{"compound": "CsCu2Cl2I", "space_group": "P21/m", "method": "mBEEF", "calculated bandgap [eV]": 2.64}
{"compound": "NbVC2", "space_group": "P4/mmm", "system": "1 + 1 superlattice", "method": "HSE", "calculated bandgap [eV]": 0.00}
{"compound": "trigonal ordered Cd0.5Hg0.5Te", "space_group": "P3m1", "system": "superlattice, 1/1 stacking", "method": "HSE12", "calculated bandgap [eV]": 0.85}
{"compound": "Mg2ScN", "space_group": "R-3m", "method": "HSE", "calculated bandgap [eV]": 0.00}
{"compound": "trigonal NaCuMnTeSe", "space_group": "P3m1", "system": "superlattice, 1/1 stacking", "method": "HSE", "calculated bandgap [eV]": 0.80}
{"compound": "orthorhombic SrYLuH8", "space_group": "Pmmm", "system": "superlattice, 1/1 stacking", "method": "WC", "calculated bandgap [eV]": 0.00}
{"compound": "rhombohedral Pb4SSeTe2", "space_group": "R-3m", "method": "HSE", "calculated bandgap [eV]": 1.00}
{"compound": "monoclinic Ga4AsPSb2", "space_group": "C2/m", "system": "superlattice, 1/1 stacking", "method": "HSE", "calculated bandgap [eV]": 0.00}
{"compound": "Ga2AlInSe2S2", "space_group": "P3m1", "system": "1 + 1 superlattice", "method": "r²SCANh", "calculated bandgap [eV]": 2.23}
{"compound": "orthorhombic W2IrPt", "space_group": "Pmm2", "system": "superlattice, 1/1 stacking", "method": "r²SCAN-L", "calculated bandgap [eV]": 0.00}
{"compound": "A15 Mo3Si", "measured": "band gap 0 eV (a metal, no gap)", "method": "r²SCAN", "calculated bandgap [eV]": 0.00}
{"compound": "A15 Ti3Pt", "measured": "band gap 0 eV (a metal, no gap)", "method": "WC", "calculated bandgap [eV]": 0.00}
{"compound": "monoclinic IrRhGe2", "space_group": "P21/c", "system": "superlattice, 2/2 stacking", "method": "HSE", "calculated bandgap [eV]": 0.00}
{"compound": "A15 V3Ir", "space_group": "Pm-3n", "measured": "band gap 0 eV (A15, a metal, no gap)", "method": "AM05", "calculated bandgap [eV]": 0.00}
{"compound": "orthorhombic Cd4MgHgSe4Te2", "space_group": "Pmn21", "system": "superlattice, 2/2 stacking", "method": "TPSSh", "calculated bandgap [eV]": 1.15}
{"compound": "Ru2NiAl", "space_group": "Fm-3m", "method": "r²SCAN+SOC", "calculated bandgap [eV]": 0.00}
{"compound": "cubic LiTaFeSn", "space_group": "F-43m", "method": "HSE", "calculated bandgap [eV]": 1.52}
{"compound": "orthorhombic Hf4Ir3Rh3", "space_group": "Cmmm", "system": "superlattice, 1/1 stacking", "method": "GGA-PBEsol", "calculated bandgap [eV]": 0.00}
{"compound": "tetragonal CaLaTe2", "space_group": "P4/mmm", "method": "HSE", "calculated bandgap [eV]": 0.00}
{"compound": "Na4SiGeO6", "space_group": "Cm", "system": "2 + 2 superlattice", "method": "GW (G0W0 from HSE06)", "calculated bandgap [eV]": 6.80}
{"compound": "hexagonal HfZrCu2Ga2", "space_group": "P-6m2", "system": "superlattice, 2/2 stacking", "method": "r²SCAN", "calculated bandgap [eV]": 0.00}
{"compound": "tetragonal CuAl2Ru2", "space_group": "P4/m", "system": "superlattice, 1/1 stacking", "method": "SCAN", "calculated bandgap [eV]": 0.00}
{"compound": "Rb2CuP", "space_group": "Cmcm", "method": "M08-HX", "calculated bandgap [eV]": 3.35}
{"compound": "hexagonal MgAlB4", "space_group": "P6/mmm", "system": "superlattice, 1/1 stacking", "measured": "MgAlB4 (phase not stated): band gap 0 eV (a metal, no gap)", "method": "N12-SX", "calculated bandgap [eV]": 0.00}
{"compound": "tetragonal Mn4Al2InGa", "space_group": "P4/mmm", "system": "superlattice, 1/1 stacking", "method": "HSE", "calculated bandgap [eV]": 0.00}
{"compound": "Cu2O3", "space_group": "Fdd2", "method": "evGW0@r²SCAN", "remark": "doubtful", "calculated bandgap [eV]": 1.00}
{"compound": "Ga2Al2N3P", "space_group": "R3m", "method": "WC", "calculated bandgap [eV]": 0.00}
{"compound": "tetragonal ordered Cd0.5Hg0.5S", "space_group": "P4/mmm", "system": "superlattice, 1/1 stacking", "method": "HSE", "calculated bandgap [eV]": 0.00}
{"compound": "orthorhombic Li2MnBr4", "space_group": "Cmmm", "method": "HSE", "calculated bandgap [eV]": 4.27}
{"compound": "tetragonal BaTiO3", "space_group": "P4mm", "measured": "band gap 3.2 eV", "method": "DD-PBE0", "calculated bandgap [eV]": 3.34}
{"compound": "Hf4Zr3Ti3Rh2", "space_group": "R-3m", "system": "1 + 1 superlattice", "method": "GGA-PBEsol", "calculated bandgap [eV]": 0.00}
{"compound": "tetragonal Li2Nb2FeRuPb2", "space_group": "P-4m2", "system": "superlattice, 2/2 stacking", "method": "LC-ωPBE", "remark": "doubtful: differences from other cells or methods may come from unequal k-meshes, smearings or other settings", "calculated bandgap [eV]": 5.36}